{"formula": "ZrTaGaC", "sg": "P-6m2", "xc": "r2SCAN", "remark": "doubtful", "energy relative to the P-3m1 order with 0% unlike pairs [meV/atom]": 7.248}
{"formula": "Pb2CoTeO6", "sg": "R-3", "case": "+3.6% uniaxial strain along [0001]", "xc": "HSE06", "largest spin moment on one atom [μB]": 2.751, "energy relative to the unstrained cell [meV/atom]": 7.655, "uniaxial stress, positive in tension [GPa]": 5.045, "observed": "unstrained Pb2CoTeO6 (monoclinic ordered double perovskite, P21/c): ordered moment 2.43 μB (for Co, 5 K, neutron powder diffraction)"}
{"formula": "TiNi2Ga", "sg": "P4/mmm", "case": "lattice fixed to that of TiNi2Al", "xc": "PBEsol", "lowest optical phonon at the zone centre (negative if imaginary) [cm⁻¹]": 138.7}
{"formula": "Ti4RuZn", "sg": "P4/mmm", "xc": "WC", "computed band gap [eV]": 0.00}